Simulation summary

Fe$_{2}$Ni (space group I4/mmm), started as Fmmm | WC | total magnetic moment per atom: 1.9 μB/atom
Co$_{4}$Cd$_{8}$C (space group Fd$\bar{3}$m) | DFT-PBE | total magnetic moment per atom: 0.1 μB/atom
NaCrO2 (space group R-3m) | DFT-PBEsol | total magnetic moment per atom: 0.7 μB/atom
AgFeMnO4 (space group Imma) | WC (remark: not the ground state) | total magnetic moment per atom: 1.0 μB/atom
Ba$_{2}$Hg$_{3}$Ni$_{7}$O$_{14}$ (space group C2/m) | PBE+U | total magnetic moment per atom: 0.2 μB/atom
GdHgCd (space group P6$_{3}$/mmc) | DFT-PBE | total magnetic moment per atom: 2.4 μB/atom
MnFePtNi (space group Pmmm), +6.75% shear strain between [100] and [010] | DFT-PBE | total magnetic moment per atom: 0.0 μB/atom
Tb$_{2}$BiO$_{2}$ (space group I4/mmm), +1.5% biaxial strain in the (100) plane | DFT-PBE | total magnetic moment per atom: 2.4 μB/atom
Mn$_{2}$Co$_{3}$Pt$_{3}$ (space group Pmm2) | DFT-PBEsol | total magnetic moment per atom: 1.3 μB/atom
ReMo<sub>3</sub>S<sub>5</sub>Se<sub>3</sub> (space group P3m1), (0001)-plane biaxial strain: +1.6% | PBE+D3(BJ) | total magnetic moment per atom: 0.0 μB/atom
alpha-Fe | DFT-PBEsol | total magnetic moment per atom: 2.1 μB/atom; vs experiment: saturation moment per atom = 2.2 μB (bulk)
Pb$_{2}$MnHgO$_{4}$ (space group P4/mmm) | RPBE | total magnetic moment per atom: 0.0 μB/atom
Co2HfO5 (space group Cmcm) | DFT-r2SCAN | total magnetic moment per atom: 0.0 μB/atom
double perovskite Ba$_{2}$NiMoO$_{6}$ | AM05 | total magnetic moment per atom: 0.2 μB/atom
NiCO$_{3}$ (space group R$\bar{3}$c) | PBE+U | total magnetic moment per atom: 0.0 μB/atom
CdCl2-type NiI2 (space group R-3m) | DFT-r2SCAN (remark: not the ground state) | total magnetic moment per atom: 0.7 μB/atom
FeCo$_{2}$S$_{4}$ (space group C2/m) | DFT-PBE | total magnetic moment per atom: 0.3 μB/atom
CuFe$_{2}$Co$_{2}$Ni$_{7}$ (space group P$\bar{4}$m2) | vdW-DF-cx | total magnetic moment per atom: 1.0 μB/atom
Co$_{3}$Ag (space group P$\bar{6}$m2), on the lattice of Co3Pd | DFT-PBE | total magnetic moment per atom: 1.2 μB/atom
CrTi2HfN4 (space group Pmmm) | rVV10 | total magnetic moment per atom: 0.2 μB/atom
ordered VS$_{1.5}$Se$_{0.5}$ (space group P$\bar{6}$m2), +1.5% biaxial strain in the (0001) plane | PBE+D3(BJ) | total magnetic moment per atom: 0.3 μB/atom
TiCl3, sheet | DFT-r2SCAN | total magnetic moment per atom: 0.2 μB/atom
MnFePtPd (space group Pmmm), on the lattice of MnFePtNi | TPSS | total magnetic moment per atom: 1.4 μB/atom
CaCu5-type LaCo5 (space group P6/mmm) | DFT-PBEsol | total magnetic moment per atom: 1.1 μB/atom; vs experiment: saturation moment per atom = 1.41 μB (4.2 K, magnetization)
Fe$_{13}$Mn$_{3}$ (space group P4/mmm) | DFT-r2SCAN (remark: doubtful: the cell isn't fully relaxed) | total magnetic moment per atom: 2.8 μB/atom
PdPt$_{2}$Ni (space group Pmmm), -2.4% uniaxial strain along [010] | DFT-PBE | total magnetic moment per atom: 0.4 μB/atom
Sr2RuSnO6 (space group P4/mmm), at 5 GPa | DFT-PBEsol | total magnetic moment per atom: 0.0 μB/atom
Mn2NiMgAl4 (space group Pmmm) | DFT-r2SCAN | total magnetic moment per atom: 0.7 μB/atom
SrCa$_{3}$Cr$_{4}$O$_{12}$ (space group Pm) | DFT-r2SCAN | total magnetic moment per atom: 0.0 μB/atom
CuZnF$_{4}$ (space group Cmmm) | DFT (LDA) | total magnetic moment per atom: 0.2 μB/atom
LaFeO$_{3}$ (space group Pm$\bar{3}$m) | DFT-r2SCAN | total magnetic moment per atom: 0.8 μB/atom; vs experiment: LaFeO3 (orthorhombic perovskite, Pnma): saturation moment per atom = 0.0088 μB (single crystal, in a saturating field, weak ferromagnetic moment of canted antiferromagnet)
IrCo (space group Pm), -2% biaxial strain in the (010) plane | DFT-PBE | total magnetic moment per atom: 0.8 μB/atom